PtHf5Zr6S24 in P-31m
functional: HSE06+D3
calculated smallest direct gap: 1.59 eV
density: 5.27 g/cm³
signed distance to the hull of all other phases (positive above): 38 meV per atom

LiNbO3-type ZnGeO3 in R3c
functional: HSE06
calculated smallest direct gap: 3.62 eV
calculated electronic band gap Eg with SOC included: 3.61 eV

Ba3LaInP4 in P-43n
functional: HSE06
calculated smallest direct gap: 1.40 eV
density: 4.66 g/cm³
signed distance to the hull of all other phases (positive above): 95 meV per atom

GaZnGeN₃ in P2₁, no. 4
functional: HSE06
calculated smallest direct gap: 3.13 eV
calculated electronic band gap Eg with SOC included: 3.13 eV
lab value: GaZnGeN3 (alloy, P63mc): band gap 3.03 eV (diffuse reflectance)

Nb₂Bi₃LaPbO₁₁Te in P2₁, no. 4
functional: r²SCAN
calculated smallest direct gap: 1.22 eV

GdB3O6 in P-1
functional: r²SCAN
calculated smallest direct gap: 5.13 eV

LaBa₂As₂Cl in P3̄m1, no. 164
functional: HSE06
calculated smallest direct gap: 1.33 eV
density: 4.86 g/cm³
signed distance to the hull of all other phases (positive above): 22 meV per atom

hexagonal antiperovskite Ba3SbN in P63/mmc
functional: HSE06
calculated smallest direct gap: 1.43 eV

GaAlN2 in P3m1
functional: HSE06
calculated smallest direct gap: 4.21 eV
calculated electronic band gap Eg with SOC included: 4.20 eV

scheelite lutetium orthovanadate
functional: HSE06
calculated smallest direct gap: 4.33 eV
density: 7.06 g/cm³
signed distance to the hull of all other phases (positive above): 44 meV per atom
lab value: LuVO4 (I41/amd): band gap 3.79 eV (normal-incidence reflectance maximum); LuVO4 (zircon-type, I41/amd): density 6.266 g/cm³ (single crystal, 296 K, X-ray density, single-crystal X-ray diffraction)

SiBCP in P3m1
functional: HSE06
calculated smallest direct gap: 3.44 eV
density: 3.05 g/cm³

ZnCd₂LaP₃ in P6₃/mmc, no. 194
functional: HSE06
calculated smallest direct gap: 1.91 eV

AlAsO4 in Cmmm
functional: HSE06
calculated smallest direct gap: 3.58 eV
calculated electronic band gap Eg with SOC included: 3.58 eV

NdDyBiO4Cl in P4mm
functional: HSE06
remark: 4f levels left out
calculated smallest direct gap: 3.34 eV

Hg₂As₃P in C2, no. 5
functional: HSE06
calculated smallest direct gap: 1.20 eV

SnIn₂Cu₂S₅ in P1, no. 1
functional: HSE06
calculated smallest direct gap: 1.71 eV